formula, space group, system, theory, remark, volume [Å³/atom], observed
Nb2Zr3C5, "I4/mmm, no. 139", pressurized to 20 GPa, PBE, -, 11.5, -
β-quartz silicon dioxide, -, pressurized to 5 GPa, PBE, -, 13.5, SiO2 (P6222) at ambient pressure: volume 13.23 Å³/atom (diffraction)
Ta2AsP, P-6m2, -, MACE-MPA-0 (machine-learned potential), -, 16.3, -
vacancy-ordered double perovskite Cs2SnCl6, Fm-3m, -2% biaxial strain in the (001) plane, PET-OMAD-S+D3(BJ) (machine-learned potential), -, 27.6, unstrained Cs2SnCl6 (Fm-3m): volume 30.77 Å³/atom (diffraction)
W4Se7Te, "P3m1, no. 156", +1.5% isotropic strain within the (0001) plane, GFN1-xTB (tight binding), -, 19.3, -
InGaPAs, C2, I212121 order, LDA, -, 23.4, -
lithium indium oxide, "P4/mmm, no. 123", pressurized to 5 GPa, vdW-DF2, -, 11.1, -
InLi2Sb, "P4/mmm, no. 123", +1.6% isotropic strain within the (001) plane, PBEsol, "doubtful: the k-mesh, or the interpolation on it, may be too coarse", 20.2, -
LiSbS2, "R-3m, no. 166", uniaxial [11-20] strain of +1%, PBEsol+D3, -, 19.7, -
HfZrO4, R-3m, at 6 GPa, PBEsol, -, 10.5, -
Sn2Cu3Ag3, "P-6m2, no. 187", -, MACE-MPA-0 (machine-learned potential), -, 17.1, -
Zr3GeO8, "C2/m, no. 12", -, rigid-ion Morse (force field), -, 11.9, Zr3GeO8 (I-42m): volume 10.91 Å³/atom (diffraction)
NbHfO4, "R-3m, no. 166", -, MACE-MPA-0 (machine-learned potential), -, 10.8, -
B2 FeCo, Pm-3m, -, PBEsol, -, 11.1, volume 11.66 Å³/atom (diffraction)
Al4PAs2Sb, "Pm, no. 6", uniaxial [001] strain of +1.6%, PBEsol, -, 23.9, -
shandite-type Sn2Ni3S2, -, +0.5% isotropic strain within the (10-10) plane, PBEsol, -, 15.9, unstrained Sn2Ni3S2 (R-3m): volume 16.19 Å³/atom (diffraction)
Cd6S5Se, P3m1, +0.8% biaxial strain in the (10-10) plane, optB88-vdW, -, 26.9, -
CoZnAsBr, R3m, -1.2% biaxial strain in the (0001) plane, PBEsol, -, 19.2, -
NbY, "R-3m, no. 166", -, PET-OMAD-S (machine-learned potential), -, 22.4, -
zinc metastannate, "R32, no. 155", -, r2SCAN, -, 11.4, -
Hf2NTe, "Pmm2, no. 25", -, vdW-DF2, -, 19.7, -
TiZrBa2O6, "P4/mmm, no. 123", input structure in space group P4/mmm, BLYP, -, 14.6, -
half-Heusler titanium cobalt antimonide, -, +1.2% isotropic strain within the (111) plane, PET-OMat-S (machine-learned potential), -, 17.3, -
arsenic pentafluoride, "I4/m, no. 87", +0.5% isotropic strain within the (001) plane, LDA, -, 11.6, unstrained AsF5 (P63/mmc): volume 15.42 Å³/atom (diffraction)